{"formula": "BBO (BaB₂O₄)", "sg": "C2", "xc": "DFT-HSE06", "calculated least direct gap [eV]": 6.58}
{"formula": "SrLaSi₃", "sg": "Cmcm", "xc": "r²SCAN, from the optical spectrum", "plasma energy of the free electrons [eV]": 3.22}
{"formula": "TaWO₅(ClO₂)", "sg": "P1̄", "xc": "r²SCAN+rVV10", "density [g/cm³]": 6.17, "energy above competing phases [meV/atom]": 114, "cohesive energy [eV/atom]": 5.75}
{"formula": "CaPb₂TeO₆", "sg": "P2₁/c", "xc": "DD-r²SCANH with spin-orbit coupling", "calculated band gap [eV]": 4.42}
{"formula": "Cr₂Ni₃B₄", "sg": "Immm", "xc": "a learned potential, quasi-harmonic to first order, on a structure that the potential relaxed and DFT didn't", "mean linear thermal expansion at 300 K by a learned potential [10⁻⁶/K]": 8.5, "mean linear thermal expansion from 300 to 1000 K by a learned potential [10⁻⁶/K]": 10.2, "mean Grüneisen parameter at 300 K by a learned potential": 1.69, "thermal pressure coefficient at 300 K by a learned potential [MPa/K]": 5.98, "thermal expansion along a at 300 K by a learned potential [10⁻⁶/K]": 9.6, "thermal expansion along b at 300 K by a learned potential [10⁻⁶/K]": 9.2}
{"formula": "Li2CaTeI2", "sg": "R3m", "xc": "r²SCAN+rVV10 with independent particles and HSE06's gap, at 589 nm", "birefringence at 589 nm, if that lies below the direct gap": 0.018, "refractive index at 589 nm, if that lies below the direct gap": 2.10}
{"formula": "Mg(IO3)2", "sg": "P21", "xc": "G0W0 with spin-orbit coupling", "calculated band gap [eV]": 5.96}
{"formula": "Ba₃I₅Cl", "sg": "Imm2", "xc": "r²SCAN+rVV10", "energy of formation [eV per atom]": -2.19}
{"formula": "Cs₂LaYS₄", "sg": "R3̄m", "xc": "DFT-r2SCAN", "net moment [μB per atom]": 0.00}
{"formula": "K₆PdTe₂", "sg": "P6̄2m", "xc": "r²SCAN+rVV10", "energy of formation [eV per atom]": -0.75}
{"formula": "CaNiSi", "sg": "Pnma", "xc": "DFT-r2SCAN", "net moment [μB per atom]": 0.00}
{"formula": "Li₆Mg₅In₄Cl₂₀", "sg": "P2₁/c", "xc": "DFT-HSE06", "calculated band gap [eV]": 4.37}
{"formula": "Hg2SeBr2", "sg": "I-4m2", "xc": "derived from a calculation of effective masses (r²SCAN on HSE06+D3's structure, without spin-orbit coupling)", "mean electron mass within the layers in r2SCAN [mₑ]": 0.13}
{"formula": "tantalum triselenide (TaSe₃)", "sg": "P2₁/m", "xc": "DFT-r2SCAN", "calculated band gap [eV]": 0.00}
{"formula": "Ba2Rh3Ir", "sg": "R-3m", "xc": "r²SCAN+rVV10", "largest atomic moment [μB]": 0.37, "magnetisation [T]": 0.09, "size of the spin polarisation at Fermi level [%]": 20, "lead of parallel spins over the best other order [meV per magnetic atom]": 4.2}
{"formula": "Li₃NiSi", "sg": "R3m", "xc": "DFT-PBEsol", "resistivity at 300 K of a square wire 8 nm wide [μΩ cm]": 17.3}
{"formula": "double perovskite LiLa₂TaO₆", "xc": "DFT-HSE06", "calculated band gap [eV]": 5.63}
{"formula": "LaRu2Ge2", "sg": "I4/mmm", "xc": "DFT-PBEsol", "resistivity at 300 K [μΩ cm]": 17.6}
{"formula": "Ca₃Ni₂", "sg": "I4/mmm", "case": "wavelength: 633, thickness: 10", "xc": "DFT-r2SCAN", "yellowness b*": 8, "chroma C*": 10, "share of sunlight that a flat surface absorbs [%]": 44, "transmittance of daylight through a film 10 nm thick [%]": 48, "width of the hyperbolic range of photon energy [eV]": 0.00, "contrast of the reflectance between polarisations at 633 nm [points]": 3}
{"formula": "zirconium tetrachloride (ZrCl₄)", "sg": "P2/c", "xc": "HSE06+D3", "volume [Å³ per atom]": 26.9, "lab value": "volume 27.82 Å³/atom (diffraction)"}
{"formula": "Cs₃SbSe₃", "sg": "P2₁3", "xc": "DFT-PBEsol", "volume [Å³ per atom]": 41.7, "lab value": "volume 42.44 Å³/atom (diffraction)"}
{"formula": "In2Al2Sb2O7", "sg": "P-3m1", "xc": "DFT-HSE06", "calculated least direct gap [eV]": 3.60, "density [g/cm³]": 4.44, "energy above competing phases [meV/atom]": 221}
{"formula": "BaAl₂Te₄", "sg": "P4/nbm", "xc": "DFT-r2SCAN", "electronic permittivity": 6.19}
{"formula": "LaNb₄O₆", "sg": "P4/mmm", "xc": "DFT-r2SCAN", "spin polarisation of the current, negative for the minority spin [%]": 0.0, "lowest plasma frequency of any direction [eV]": 2.04, "highest plasma frequency of any direction [eV]": 3.69, "resistivity times mean free path [10⁻¹⁶ Ω m²]": 19.3, "resistivity times mean free path, along the best axis [10⁻¹⁶ Ω m²]": 15.5, "resistivity times mean free path, along the worst axis [10⁻¹⁶ Ω m²]": 37.7}